DFT results

compound, symmetry, system, method, remark, result, expt.
NaYO2, P63/mmc, -2% uniaxial strain along [11-20], HSE06, -, "calculated smallest direct gap 5.722 eV; energy relative to the unstrained cell 3.772 meV/atom; uniaxial stress, positive in tension -4.347 GPa", -
Au2SbAsS4, P1, -, PBEsol, -, bulk modulus 22 GPa, -
SrCaSbI, R3m, -, HSE12s, -, calculated smallest direct gap 2.061 eV, -
Hf2TiSe3Te3, P3m1, external pressure of 1 GPa, rev-vdW-DF2, -, density of states within about 0.2 eV of the Fermi level 0.291 states/eV per atom, -
Li2CuAsS4, I-42m, -, LDA, -, calculated smallest direct gap 0.896 eV, -
Hg3SeTe2, I-4m2, "-2.25% [100] uniaxial strain, lateral dimensions fixed", PET-OMAD-S (machine-learned potential), -, "energy relative to the unstrained cell 3.434 meV/atom; uniaxial stress, positive in tension -1.523 GPa", -
Ti3MoCu2, P4/mmm, -, r2SCAN, -, volume 14.8 Å³ per atom, -
Y3CoZn2, P4/mmm, -, HSE06, -, calculated band gap 0.00 eV, -
Be2Hg5Te7, R3m, -, PET-OMat-S (machine-learned potential), -, bulk modulus 36 GPa, -
B2 CoGa, Pm-3m, +2% axial strain in the [001] direction, LDA, -, volume 11.1 Å³ per atom, unstrained CoGa (Pm-3m): volume 11.92 Å³/atom (diffraction)
Ti8LiPtCu2, C2/m, -, BEEF-vdW, -, volume 15.9 Å³ per atom, -
AuGeAs2, C2/m, -0.75% (010) biaxial strain, HSE06, -, calculated band gap 0.00 eV, -
LaTlSSe, P-6m2, on the lattice of YTlSSe, PBEsol, -, calculated smallest direct gap 1.676 eV, -
SrN6, Fddd, -, HSE06, -, calculated smallest direct gap 5.007 eV, -
LaPt2Zn2, Fmmm, -, optPBE-vdW, -, volume 20.1 Å³ per atom, -
Mg3Hf5ZrN3, Cm, -, PET-OMAD-S (machine-learned potential), doubtful, energy of mixing from MgZr2N and MgHf2N in the C2/m structure -0.064 meV/atom, -
MgLu3C, Pm-3m, -, HSE06, doubtful: it includes the strain energy of another functional's geometry, energy of formation -0.30 eV per atom, -
CaLaAsS, R3m, -, PET-MAD-S 1.6 (machine-learned potential), -, volume 26.8 Å³ per atom, -
RbScS2, R-3m, -, PET-OMAD-S (machine-learned potential), -, volume 23.5 Å³ per atom, "volume 23.98 Å³/atom (293 K, diffraction)"
AsS5F, P1, -, AFQMC, -, cohesive energy 3.031 eV/atom, -
Ba4SiGeS4Se4, Pm, +0.75% uniaxial strain along [010], r2SCAN, -, volume 29.5 Å³ per atom, -
Cu2HgSiS4, Pc, -, HSE06, without LO-TO splitting, top optical phonon 526 cm⁻¹, -
Mg2Si2As3P, C2, -, PBEsol, doubtful, mean electronic relative permittivity 9.925; long-wavelength refractive index (mean over directions) 3.150, -
In3P2As, Pmn21, -, PET-OMAD-S (machine-learned potential), -, lowest optical phonon at the zone centre (negative if imaginary) 43.24 cm⁻¹; mean lattice thermal conductivity at 300 K 22.19 W/(m K); mean lattice thermal conductivity at 300 K with a single isotope of each element 22.25 W/(m K), -
YGaCO, R-3m, on the lattice of YAlCO, PBEsol, -, mean distance to the nearest neighbour 2.073 Å; mean distance from the Ga site to its first shell of neighbours 1.912 Å, -
GePb2Te3, P-3m1, -, r2SCAN, -, volume 31.8 Å³ per atom, -
HfZrSn2S8, C2/m, -, r2SCAN, -, hole mass (harmonic mean over directions) 0.735 m_e, -
LiHg2BSe4, I-4, -1.5% (001) biaxial strain, PBEsol, doubtful, static permittivity 16.4, -
Ba2Au3Ga, Pmm2, -, BLYP, -, calculated band gap 0.00 eV, -
AlB7N8, P3m1, -, r2SCAN, -, lowest optical phonon at the zone centre (negative if imaginary) 135.2 cm⁻¹; mean lattice thermal conductivity at 300 K 250.6 W/(m K); lattice thermal conductivity across the c axis at 300 K 318.4 W/(m K); lattice thermal conductivity along the c axis at 300 K 115.0 W/(m K); mean lattice thermal conductivity at 300 K with a single isotope of each element 336.4 W/(m K), -
LiAlSe2 (lithium aluminum diselenide), I-42d, -, r2SCAN, -, volume 23.2 Å³ per atom, -
Y3PdAg2, P4/mmm, -, PET-OMat-S (machine-learned potential), -, energy of formation -0.52 eV per atom, -